Simulation summary

According to DFT-r2SCAN, Be2CON2 (No. 26) has an E_f of -1.36 eV per atom.
According to DFT-r2SCAN, Fe6Ir2GaGe3 (No. 187) has an E_f of -0.03 eV per atom.
According to r2SCAN+rVV10, NdBi2 (Cmce) has an E_f of -0.79 eV per atom.
At the DFT-r2SCAN level, In4B (No. 12) shows an E_f of 0.07 eV per atom.
At the r2SCAN+rVV10 level, AgAuTe (No. 98) shows an E_f of -0.03 eV per atom.
According to DFT-r2SCAN, Ba2MoSnAs4 (P-1) has an E_f of -0.72 eV per atom.
According to DFT-r2SCAN, FeRu (No. 194) has an E_f of 0.20 eV per atom.
According to DFT-r2SCAN, HfAl4GeSb (No. 129) has an E_f of -0.13 eV per atom.
According to DFT-r2SCAN, V4Mo9N14 (No. 176) has an E_f of -0.76 eV per atom.
According to r2SCAN+rVV10, CuP (I4/mmm) (no spin) has an E_f of -0.03 eV per atom.
At the DFT-r2SCAN level, silicon diselenide (SiSe2) (No. 122) shows an E_f of -0.51 eV per atom. Experimentally, SiSe2 (Ibam) has a formation enthalpy of -180 kJ/mol (298 K, thermochemical tables).
At the r2SCAN+rVV10 level, Mg3Sb2As4 (No. 164) shows an E_f of -0.41 eV per atom.
At the r2SCAN+rVV10 level, Sn2MoO4 (P21/c) shows an E_f of -1.72 eV per atom.
At the DFT-r2SCAN level, Mg3ZrO5 (No. 14) shows an E_f of -3.19 eV per atom.
At the r2SCAN+rVV10 level, LaNbSe4 (No. 13) shows an E_f of -1.40 eV per atom.
At the DFT-r2SCAN level, TiFeRh3ZnGa2 (Pmm2) shows an E_f of -0.63 eV per atom.
At the r2SCAN+rVV10 level, Nb2SeS2 (No. 20) shows an E_f of -1.25 eV per atom.
At the DFT-r2SCAN level, AcScHfO5 (No. 43) shows an E_f of -3.77 eV per atom.
At the r2SCAN+rVV10 level, ZrRuP2 (No. 62) shows an E_f of -1.02 eV per atom.
At the DFT-r2SCAN level, ZrMoBC (Cmcm) shows an E_f of -0.74 eV per atom.
According to DFT-HSE06, PbFe4O7 (C2/c) has an E_f of -1.62 eV per atom.
At the DFT-r2SCAN level, FeSn2Ge (No. 64) shows an E_f of 0.16 eV per atom.
According to r2SCAN+rVV10, barium chloride (BaCl2) (No. 194) has an E_f of -2.94 eV per atom. In the lab, BaCl2 (Pnma) shows a formation enthalpy of -855 kJ/mol (298 K).
At the r2SCAN+rVV10 level, ZrVTe4 (No. 139) shows an E_f of -0.50 eV per atom.
According to DFT-r2SCAN, Li4O (No. 164) has an E_f of -1.17 eV per atom.
At the r2SCAN+U level, V4SiCO8 (No. 2) shows an E_f of -2.10 eV per atom.
At the r2SCAN+rVV10 level, Na2TiO2S (No. 63) shows an E_f of -2.26 eV per atom.
According to DFT-r2SCAN, Sr4CoFeN4 (No. 38) has an E_f of -0.66 eV per atom.
According to DFT-r2SCAN, ZrNiAg2 (No. 47) has an E_f of -0.20 eV per atom.
According to DFT-r2SCAN, Cd2Nb2O6F (No. 227) has an E_f of -2.36 eV per atom.
At the DFT-r2SCAN level, LiCoN (No. 62) shows an E_f of -0.26 eV per atom.
According to r2SCAN+rVV10, Au5SbS4 (No. 2) has an E_f of -0.12 eV per atom.